First-principles data

With PET-MAD-S 1.6 (machine-learned potential), we obtain for Si2GeSn (space group P-4m2, tetragonal) a volume of 24 Å^3/atom.

With Stillinger-Weber (force field), we obtain for Cd2Zn2TeSe3 (space group Fmm2, orthorhombic) a volume of 27 Å^3/atom.

With PET-MAD-S 1.6 (machine-learned potential), we obtain for HfTiB2 (space group Pmc21, orthorhombic) a volume of 12 Å^3/atom.

With rev-vdW-DF2, we obtain for Ga4Se3S (space group P3m1, trigonal) a volume of 24 Å^3/atom.

Calculations on fcc Ni with PBE yield a volume of 11 Å^3/atom. As measured, it has a volume of 10.94 Å³/atom (293 K, diffraction).

Calculations on bcc Fe (space group Im-3m, cubic) (+1.5% axial strain in the [110] direction) with MEAM (force field) yield a volume of 12 Å^3/atom. In experiments on unstrained Fe (Im-3m), the volume is 11.64 Å³/atom (10 K, diffraction).

Calculations on AlGaNAs (space group Pm, monoclinic) with PET-OMat-S (machine-learned potential) yield a volume of 17 Å^3/atom.

With rev-vdW-DF2, we obtain for hexagonal close-packed Rh a volume of 14 Å^3/atom. Measurements on Rh (Fm-3m) find a volume of 13.75 Å³/atom (diffraction).